Calculated properties

According to DFT-r2SCAN, a free-standing 2D crystal of Sn2Pt2Se5S3 (remark: doubtful: it includes the strain energy of another functional's geometry) has an energy of formation of -0.4 eV/atom.
At the DFT-r2SCAN level, Ca2HfZrS6 (space group Pmc2_1, orthorhombic) (remark: doubtful: it includes the strain energy of another functional's geometry) shows an energy of formation of -2.0 eV/atom.
At the DFT-r2SCAN level, SnGeSi10 (space group Pm, monoclinic) shows an energy of formation of 0.0 eV/atom.
According to DFT (LDA), LaNiGa2 (space group Cmmm) (remark: doubtful: it includes the strain energy of another functional's geometry) has an energy of formation of -0.6 eV/atom.
According to DFT-PBE, Cs2TeI6 (space group Fm-3m) has an energy of formation of -1.0 eV/atom.
According to SevenNet-0 (machine-learned potential), RbLiO (space group Pnma, orthorhombic) has an energy of formation of -1.4 eV/atom.
At the DFT-PBE level, CuAu7 (space group Fm-3m, cubic) shows an energy of formation of 0.0 eV/atom.
At the DFT-r2SCAN level, ordered Al0.75In0.25As (space group P-43m, cubic) shows an energy of formation of -0.6 eV/atom.
According to DFT-r2SCAN, Sc2Pt3Si2 (space group Pbam, orthorhombic) has an energy of formation of -1.3 eV/atom.
According to rSCAN, a free-standing 2D crystal of SnPbSSe (remark: doubtful: it includes the strain energy of another functional's geometry) has an energy of formation of -0.5 eV/atom.
When MoTe2 (P21/m) is measured, the formation enthalpy is -84 kJ/mol (powder, 298.15 K, quoted from O'Hare and Hope). According to PBE+D3(BJ), monoclinic molybdenum ditelluride has an energy of formation of -0.3 eV/atom.
At the MACE-MPA-0 (machine-learned potential) level, Mn2ZnAl (space group P4/mmm) shows an energy of formation of -0.1 eV/atom.
At the DFT-PBE level, CsRbY2Cd2N4 (space group P222, orthorhombic) (remark: doubtful: it includes the strain energy of another functional's geometry) shows an energy of formation of -0.2 eV/atom.
According to rev-vdW-DF2, ZrInC2 (space group P2/m) (remark: doubtful: it includes the strain energy of another functional's geometry) has an energy of formation of 0.4 eV/atom.
At the PBE+D3(BJ) level, ordered Sb2Se2.5S0.5 (space group Cm, monoclinic) shows an energy of formation of -0.3 eV/atom.
Measurements on Ta2O5 (phase not stated) find a formation enthalpy of -489 kcal/mol (298 K). According to BLYP, tantala (space group Cmmm, orthorhombic) has an energy of formation of -3.1 eV/atom.
According to DFT-r2SCAN, Al2InGaSb4 (space group P-42m, tetragonal) has an energy of formation of -0.2 eV/atom.
According to DFT-PBEsol, Ta2VC3 (space group Immm, orthorhombic) has an energy of formation of -0.6 eV/atom.
According to DFT-PBE, Co4SiGe (space group Pmc21) (remark: doubtful: it includes the strain energy of another functional's geometry) has an energy of formation of -0.2 eV/atom.
According to DFT-PBEsol, VWO5 (space group Pmma, orthorhombic) (remark: doubtful: it includes the strain energy of another functional's geometry) has an energy of formation of -2.2 eV/atom.
At the DFT-PBEsol level, Pt2GeSi (space group P21/m) (remark: doubtful: it includes the strain energy of another functional's geometry) shows an energy of formation of -0.6 eV/atom.
According to PET-OMat-S (machine-learned potential), a free-standing 2D crystal of TiCrBr5Cl has an energy of formation of -1.2 eV/atom.
According to DFT-PBE, CoNiGeSi (space group Pmn2_1, orthorhombic) has an energy of formation of -0.4 eV/atom.
Measurements on MgF2 (P42/mnm) find a formation enthalpy of -1124 kJ/mol (298 K, fluorine bomb calorimetry). At the DFT-PBE level, rutile magnesium fluoride (space group P4_2/mnm, tetragonal) shows an energy of formation of -3.5 eV/atom.